Calculations on TbFeC2 (Amm2) with DFT (r2SCAN) yield a fully quasi-harmonic mean linear thermal expansivity at T = 300 K computed with r2SCAN of 7.0 ppm/°C and a fraction of the positive contribution to thermal expansion canceled by modes with negative Grüneisen parameters at 300 K (r2SCAN) of 0.0 %.
Calculations on hexagonal ThZnGa (#187) with DFT (r2SCAN) yield a formation energy of -0.54 eV/atom.
Calculations on tetragonal Hf3In4 (#127) with DFT (r2SCAN) yield a charge-current spin polarization Pj (majority spin positive) of 0.0 %, a smallest principal plasma frequency of 2.01 eV, an ωp (maximum over directions) of 2.49 eV, a resistivity–MFP product of 27.6 10⁻¹⁶ Ω m², a ρλ along the best axis of 23.2 10⁻¹⁶ Ω m² and a resistivity × electron MFP, worst axis of 30.6 10⁻¹⁶ Ω m².
Calculations on cubic BiScKr2F6 (#225) with DFT (r2SCAN) (remark: without LO-TO splitting) yield a highest phonon wavenumber at q = 0 (without LO–TO splitting) of 527 cm^-1.
With r²SCAN+rVV10, we obtain for tetragonal silver aluminum selenide (#115) an atomic volume of 24.2 Å³ per atom. Experimentally, AgAlSe2 (I-42d) has a volume of 23.83 Å³/atom (diffraction).
Calculations on cubic Sc2RuPt (#225) with DFT (r2SCAN) yield a net spin moment of 0.00 μ_B/atom.
With DFT (PBEsol), we obtain for orthorhombic Ti3C2 (#71) a formation energy of -0.80 eV/atom.
Calculations on hexagonal KBeAs (#194) with DFT (r2SCAN) yield a high-frequency dielectric constant of 6.11.
With r²SCAN+rVV10, we obtain for monoclinic Cd2P3Cl (#15) a net spin moment of 0.00 μ_B/atom.
Calculations on monoclinic Hg2SO3F2 (#11) with r²SCAN+D4 yield a calculated band-gap energy of 3.25 eV.
Calculations on orthorhombic AuSH (#39) with HSE06 with spin-orbit coupling yield a proportion of conduction band edge spin polarization along one axis, HSE06 hybrid functional of 99 %, a conduction-band-edge spin splitting calculated with HSE06 of 159 meV, a HSE06 band gap including spin-orbit coupling of 2.27 eV, a fraction of the valence-band-edge spin texture along a single axis (HSE06) of 99 %, a valence-band-edge spin splitting calculated with HSE06 of 2 meV and a Rashba parameter at the conduction band minimum (HSE06) of 1.19 eV Å.
With DFT (r2SCAN), we obtain for orthorhombic NaTiON (#59) a crystal density of 3.26 g/cc and a cohesion energy of 5.42 eV/atom.